Within r2SCAN, triclinic ordered Gd2W1.75Mo1.25O12 (P1) (remark: the magnetic order is undecided) is found to have a largest atom-resolved magnetic moment of 6.86 μB, a μ0M of 0.00 T and an energy of the lowest non-ferromagnetic order relative to the ferromagnetic state of 0.0 meV per magnetic atom. TaMn11Ga3Sn (Pm-3m) was studied in r2SCAN, where its largest atom-resolved magnetic moment equals 3.96 μB, its μ0M equals 0.77 T, its Fermi-level spin polarization magnitude equals 6 % and its energy of the lowest non-ferromagnetic order relative to the ferromagnetic state equals -211 meV per magnetic atom. Within r2SCAN+rVV10, tetragonal ScTiH4 (P4/mmm) is found to have a largest atom-resolved magnetic moment of 0.54 μB, a μ0M of 0.00 T, a Fermi-level spin polarization magnitude of 0.00 % and an energy of the lowest non-ferromagnetic order relative to the ferromagnetic state of -53 meV per magnetic atom. Within r2SCAN, hexagonal RaMnO3 (P6_3/mmc) is found to have a largest atom-resolved magnetic moment of 2.40 μB, a μ0M of 0.00 T and an energy of the lowest non-ferromagnetic order relative to the ferromagnetic state of -155 meV per magnetic atom. Within r2SCAN+U+rVV10, γ-Ni2SiO4 is found to have a largest atom-resolved magnetic moment of 1.70 μB, a μ0M of 0.00 T and an energy of the lowest non-ferromagnetic order relative to the ferromagnetic state of -2 meV per magnetic atom. Experimentally, Ni2SiO4 (Pnma) has an ordered moment of 2.08 μB (for Ni, 2 K, neutron powder diffraction). Within r2SCAN, Cu2Sb-type MnFeAs (remark: the magnetic order is undecided) is found to have a largest atom-resolved magnetic moment of 3.85 μB, a μ0M of 0.74 T, a Fermi-level spin polarization magnitude of 54 % and an energy of the lowest non-ferromagnetic order relative to the ferromagnetic state of -117 meV per magnetic atom. In experiments on it, the ordered moment is 3.6 μB (tetragonal, for Mn, 290 K). rhombohedral NaNiVO4 (R-3) was studied in r2SCAN, where its largest atom-resolved magnetic moment equals 1.59 μB, its μ0M equals 0.00 T and its energy of the lowest non-ferromagnetic order relative to the ferromagnetic state equals -47 meV per magnetic atom. rhombohedral NaNi4O5 (R-3m) was studied in r2SCAN, where its largest atom-resolved magnetic moment equals 1.56 μB, its μ0M equals 0.00 T, its Fermi-level spin polarization magnitude equals 0.00 % and its energy of the lowest non-ferromagnetic order relative to the ferromagnetic state equals -57 meV per magnetic atom. Within r2SCAN, hexagonal La6MgIn (P-6m2) (remark: the magnetic order is undecided) is found to have a largest atom-resolved magnetic moment of 0.11 μB, a μ0M of 0.04 T, a Fermi-level spin polarization magnitude of 22 % and an energy of the lowest non-ferromagnetic order relative to the ferromagnetic state of 2 meV per magnetic atom. Within r2SCAN+U, Rb3MoO4 (Pnma) (remark: the magnetic order is undecided) is found to have a largest atom-resolved magnetic moment of 0.40 μB, a μ0M of 0.07 T and an energy of the lowest non-ferromagnetic order relative to the ferromagnetic state of 0.0 meV per magnetic atom. tetragonal Cu3Mn3O8 (P4_32_12) was studied in r2SCAN+U, where its largest atom-resolved magnetic moment equals 2.80 μB, its μ0M equals 0.65 T and its energy of the lowest non-ferromagnetic order relative to the ferromagnetic state equals -24 meV per magnetic atom. Within r2SCAN, FeCo2Be (P4/mmm) is found to have a largest atom-resolved magnetic moment of 2.95 μB, a μ0M of 0.00 T, a Fermi-level spin polarization magnitude of 0.00 % and an energy of the lowest non-ferromagnetic order relative to the ferromagnetic state of -7 meV per magnetic atom. Within r2SCAN, NiAs-type NiSe is found to have a largest atom-resolved magnetic moment of 1.13 μB, a μ0M of 0.00 T and an energy of the lowest non-ferromagnetic order relative to the ferromagnetic state of -179 meV per magnetic atom. Within r2SCAN, orthorhombic K6AlAs2 (Ibam) (remark: the magnetic order is undecided) is found to have a largest atom-resolved magnetic moment of 0.02 μB, a μ0M of 0.01 T and a Fermi-level spin polarization magnitude of 10 %. Within r2SCAN+U, triclinic FeS2O6 (P-1) is found to have a largest atom-resolved magnetic moment of 3.47 μB, a μ0M of 0.00 T and an energy of the lowest non-ferromagnetic order relative to the ferromagnetic state of -4 meV per magnetic atom. Within r2SCAN+U, CoSnTa2O8 (Immm) is found to have a largest atom-resolved magnetic moment of 2.62 μB, a μ0M of 0.00 T and an energy of the lowest non-ferromagnetic order relative to the ferromagnetic state of -5 meV per magnetic atom. Within r2SCAN, rhombohedral KVS2 (R-3m) (remark: the magnetic order is undecided) is found to have a largest atom-resolved magnetic moment of 1.80 μB and a μ0M of 0.28 T. Within r2SCAN, orthorhombic Fe14CoAl (Cmmm) is found to have a largest atom-resolved magnetic moment of 2.83 μB, a μ0M of 2.37 T, a Fermi-level spin polarization magnitude of 37 % and an energy of the lowest non-ferromagnetic order relative to the ferromagnetic state of 95 meV per magnetic atom. Within r2SCAN, GdB3O6 (P-1) is found to have a largest atom-resolved magnetic moment of 6.86 μB, a μ0M of 0.00 T and an energy of the lowest non-ferromagnetic order relative to the ferromagnetic state of -1.3 meV per magnetic atom. Within r2SCAN, tetragonal BaLa6In (P4/mmm) is found to have a largest atom-resolved magnetic moment of 0.28 μB, a μ0M of 0.00 T, a Fermi-level spin polarization magnitude of 0.00 % and an energy of the lowest non-ferromagnetic order relative to the ferromagnetic state of -52.4 meV per magnetic atom. CrF2 (P42/mnm) was studied in HSE06, where its largest atom-resolved magnetic moment equals 3.15 μB, its μ0M equals 0.00 T and its energy of the lowest non-ferromagnetic order relative to the ferromagnetic state equals -9 meV per magnetic atom. When CrF2 (P21/c) is measured, the ordered moment is 3.96 μB (for Cr, 4.2 K). PaFe4P12 (Im-3) was studied in r2SCAN, where its largest atom-resolved magnetic moment equals 0.77 μB, its μ0M equals 0.05 T and its energy of the lowest non-ferromagnetic order relative to the ferromagnetic state equals 5 meV per magnetic atom. tetragonal ordered Sr0.5Ca0.5MnBiH (P4mm) was studied in HSE06, where its largest atom-resolved magnetic moment equals 4.44 μB and its μ0M equals 0.00 T. tetragonal CuBe2O3 (P4_2/mmc) was studied in r2SCAN+U, where its largest atom-resolved magnetic moment equals 0.66 μB, its μ0M equals 0.00 T and its energy of the lowest non-ferromagnetic order relative to the ferromagnetic state equals -3 meV per magnetic atom.